Ga3AlN2As2 (Pm) was studied in DFT (r2SCAN), where its lattice parameter along the a axis equals 5.984 angstrom, its cell parameter along the b axis equals 3.545 angstrom and its length of lattice vector c equals 6.191 angstrom.
Within DFT (r2SCAN), Zn substituting for Ge (4-fold site) in Ti2IrGe2 (C2/m) (1 in 12) is found to have a lattice parameter along the a axis of 9.637 angstrom, a cell parameter along the b axis of 3.896 angstrom, a length of lattice vector c of 9.439 angstrom, an average distance from the dopant site to its 4 nearest neighbors of 2.482 angstrom and a per-atom volume change ΔV/V_0 of -0.109 %.
In6GaAs6Sb (Cm) was studied in DFT (r2SCAN), where its lattice parameter along the a axis equals 18.90 angstrom, its cell parameter along the b axis equals 4.312 angstrom and its length of lattice vector c equals 10.59 angstrom.
Ge-site As in ilmenite-type zinc metagermanate (1-in-8 replacement) was studied in DFT (r2SCAN), where its lattice parameter along the a axis equals 4.992 angstrom, its length of lattice vector c equals 13.88 angstrom, its average distance from the dopant site to its 6 nearest neighbors equals 1.968 angstrom and its per-atom volume change ΔV/V_0 equals 1.283 %.
Within r²SCAN+D3(BJ), Se-site Sb (site 3 of 5) in titanium tin selenide TiSn4Se10 (P-3m1) (doped with 10% antimony) is found to have a lattice parameter along the a axis of 3.769 angstrom, a length of lattice vector c of 31.63 angstrom, an average distance from the dopant site to its 3 nearest neighbors of 2.847 angstrom and a per-atom volume change ΔV/V_0 of 1.792 %.
S-site Cl (site 1 of 5) in tin platinum sulfide Sn3Pt2S10 (C2/m) (1-in-30 replacement) was studied in r²SCAN+D3(BJ), where its lattice parameter along the a axis equals 13.23 angstrom, its cell parameter along the b axis equals 3.621 angstrom, its length of lattice vector c equals 13.63 angstrom, its average distance from the dopant site to its 3 nearest neighbors equals 2.738 angstrom and its per-atom volume change ΔV/V_0 equals -0.332 %.
the Hf-Ga compound Hf5Ga3 (P6_3/mcm) was studied in DFT (r2SCAN), where its lattice parameter along the a axis equals 7.942 angstrom and its length of lattice vector c equals 5.675 angstrom. Experiment gives Hf5Ga3 (P63/mcm) a = 7.96, c = 5.678 Å (powder X-ray diffraction).
the lanthanum platinum boride LaPt3B (Pm) was studied in DFT (r2SCAN), where its lattice parameter along the a axis equals 4.042 angstrom, its cell parameter along the b axis equals 4.042 angstrom and its length of lattice vector c equals 5.135 angstrom.
Si substituting for Al in In5AlN5As (P3m1) (1 in 4) was studied in DFT (r2SCAN), where its lattice parameter along the a axis equals 3.648 angstrom, its length of lattice vector c equals 17.63 angstrom, its average distance from the dopant site to its 4 nearest neighbors equals 1.764 angstrom and its per-atom volume change ΔV/V_0 equals 3.344 %.
Within DFT (r2SCAN), the V-Ni compound VNi5 (C2/m) is found to have a lattice parameter along the a axis of 7.891 angstrom, a cell parameter along the b axis of 3.454 angstrom, a length of lattice vector c of 4.980 angstrom, a calculated density of 8.912 g cm⁻³, an average nearest-neighbor distance of 2.446 angstrom and a cell angle beta (conventional cell) of 109.0 °.
Within DFT (r2SCAN), Rb2TeO2F4 (I4/m) is found to have a lattice parameter along the a axis of 5.922 angstrom and a length of lattice vector c of 9.836 angstrom.
Within DFT (r2SCAN), the La-Rh-In compound La2Rh2In3 (C2/m) is found to have a lattice parameter along the a axis of 10.30 angstrom, a cell parameter along the b axis of 4.506 angstrom, a length of lattice vector c of 7.673 angstrom, a calculated density of 8.377 g cm⁻³, an average nearest-neighbor distance of 2.802 angstrom and a cell angle beta (conventional cell) of 112.9 °.
Within DFT (r2SCAN), Ga2Al2N3As (P1) is found to have a lattice parameter along the a axis of 3.328 angstrom, a cell parameter along the b axis of 5.879 angstrom and a length of lattice vector c of 11.41 angstrom.
the Ca-Pd-In-Sn compound Ca3PdIn3Sn2 (P-62m) was studied in DFT (r2SCAN), where its lattice parameter along the a axis equals 7.615 angstrom, its length of lattice vector c equals 4.537 angstrom, its calculated density equals 5.892 g cm⁻³, its average nearest-neighbor distance equals 2.979 angstrom and its shortest interatomic distance equals 2.889 angstrom.
Sb substituting for Si in A15 Nb3Si (Pm-3n) (1 in 8) was studied in DFT (r2SCAN), where its lattice parameter along the a axis equals 5.124 angstrom, its average distance from the dopant site to its 12 nearest neighbors equals 2.937 angstrom and its per-atom volume change ΔV/V_0 equals 1.492 %.
YWN3 (Pmc21) was studied in DFT (r2SCAN), where its lattice parameter along the a axis equals 3.575 angstrom, its cell parameter along the b axis equals 5.960 angstrom and its length of lattice vector c equals 6.076 angstrom.
Te substituting for Cl in BaH2O7Cl2 (C2/c) (1 in 4) was studied in hybrid DFT (HSE06), where its lattice parameter along the a axis equals 12.84 angstrom, its cell parameter along the b axis equals 8.068 angstrom, its length of lattice vector c equals 9.003 angstrom, its average distance from the dopant site to its 3 nearest neighbors equals 1.824 angstrom and its per-atom volume change ΔV/V_0 equals 3.439 %.
Within DFT (r2SCAN), a two-dimensional structure of LaTe2S is found to have a lattice parameter along the a axis of 4.283 angstrom and a height difference Δz between the highest and lowest atoms of 8.902 angstrom.
Within DFT (r2SCAN), Ca4MgIn3 (R-3m) is found to have a lattice parameter along the a axis of 5.455 angstrom and a length of lattice vector c of 26.76 angstrom.
S-site Bi in chalcopyrite copper indium sulfide (I-42d) (1-in-16 replacement) was studied in DFT (r2SCAN), where its lattice parameter along the a axis equals 5.558 angstrom, its length of lattice vector c equals 11.28 angstrom, its average distance from the dopant site to its 4 nearest neighbors equals 2.709 angstrom and its per-atom volume change ΔV/V_0 equals 2.703 %.
Within DFT (r2SCAN), B-site Zn (site 1 of 2) in InAl3B2As6 (P1) (1-in-8 replacement) is found to have a lattice parameter along the a axis of 3.867 angstrom, a cell parameter along the b axis of 6.705 angstrom, a length of lattice vector c of 10.45 angstrom, an average distance from the dopant site to its 4 nearest neighbors of 2.527 angstrom and a per-atom volume change ΔV/V_0 of 1.109 %.
Within DFT (r2SCAN), the Ba-Mg-Ag compound Ba4Mg3Ag (P4/mmm) is found to have a lattice parameter along the a axis of 4.295 angstrom, a length of lattice vector c of 17.27 angstrom, a calculated density of 3.806 g cm⁻³, an average nearest-neighbor distance of 3.700 angstrom and a shortest interatomic distance of 3.607 angstrom.
Within DFT (r2SCAN), In substituting for Pb (site 1 of 3) in Pb5SnTe6 (P-3m1) (1 in 15) is found to have a lattice parameter along the a axis of 4.590 angstrom, a length of lattice vector c of 22.50 angstrom, an average distance from the dopant site to its 6 nearest neighbors of 3.209 angstrom and a per-atom volume change ΔV/V_0 of -0.784 %.
O-site Cl (site 2 of 3) in zirconium molybdenum oxide ZrMoO5 (C2/c) (1-in-20 replacement) was studied in DFT (r2SCAN), where its lattice parameter along the a axis equals 8.235 angstrom, its cell parameter along the b axis equals 8.489 angstrom, its length of lattice vector c equals 7.765 angstrom, its average distance from the impurity site to its closest neighbour equals 2.296 angstrom and its per-atom volume change ΔV/V_0 equals 3.254 %.